When a neutral O monovacancy (v_O) (next to 1 Mo, 1 Nb and 1 V) in VMo₂NbO₈ (Cmmm) (24-atom supercell) is calculated with r2SCAN+D3(BJ) (remark: not the ground state), the electronic density of states near the Fermi level (within about 0.4 eV) is 0.280 states/eV per atom, the spin polarization around the Fermi energy is 27.05 %, the total spin magnetic moment of the cell is 6.016 μ_B and the largest atomic spin magnetic moment is 1.539 μ_B. When BaReF₆ (R3̄m) is calculated with DFT-PBEsol, the lowest optical phonon frequency at Γ (imaginary shown as negative) is -37.96 cm⁻¹. We ran DFT-PBEsol on Co₃Cu₃Al₈ (P1̄) (remark: doubtful: it relaxed to a cell whose proportions differ from the given one's by over 8%) and found that its electronic density of states near the Fermi level (within about 0.4 eV) is 0.378 states/eV per atom. We ran DFT-HSE06 on the (100) surface of Ta₈Sn (I4/mmm) (14.7 Å thick film) and found that its calculated Eg is 0.00 eV. When Bi replacing Si (Bi_Si) (site 4 of 5) in Si₅C₇ (Pmm2) (site fraction 1/20) is calculated with DFT-r2SCAN, the lattice parameter a is 2.969 Å, the lattice parameter b is 3.030 Å, the lattice constant c is 13.46 Å, the ⟨d⟩ from the doped site to its 4 NNs is 2.179 Å and the volume change per atom is 2.947 %. When BeO₂ (beryllium peroxide) (Pa3̄) is calculated with MS2 (remark: doubtful: it includes the strain energy of another functional's geometry), the E_f is -1.49 eV per atom. We ran DFT-HSE06 on a neutral Ba monovacancy (V_Ba) (site 2 of 2) in Ba₈AgAs₅ (I4̄) (28-atom supercell) and found that its calculated largest energy gap near the Fermi level is 1.067 eV and its calculated gap between the highest occupied and lowest unoccupied levels is 1.067 eV. When the (010) surface of Ag₂SnSe₃ (Imm2) (12.6 Å thick film) is calculated with DFT-PBEsol, the WF is 4.97 eV. We ran DFT-r2SCAN on a neutral Ra monovacancy (V_Ra) in RaHfO₃ (Pm3̄m) (35-atom supercell) and found that its total spin magnetic moment of the cell is 2 μ_B and its largest atomic spin magnetic moment is 0.103 μ_B. We ran DFT-HSE06 on a neutral Sc vacancy in ScCrS3 (R-3) (30-atom cell) and found that its calculated largest energy gap near the Fermi level is 1.167 eV, its calculated gap between the highest occupied and lowest unoccupied levels is 0.297 eV, its total spin magnetic moment of the cell is 15 μ_B and its largest atomic spin magnetic moment is 2.963 μ_B. In experiments on CsAg3Se2 (C2/m), the volume is 26.02 Å³/atom (diffraction). When CsAg3Se2 (C2/m) is calculated with DFT-PBEsol, the V/N is 25.0 Å³ per atom. We ran DFT-HSE06 on the (112̄0) surface of BeZn₄S₃Te₂ (R3m) (5.9 Å thick film) and found that its surface energy per unit area is 0.20 J/m².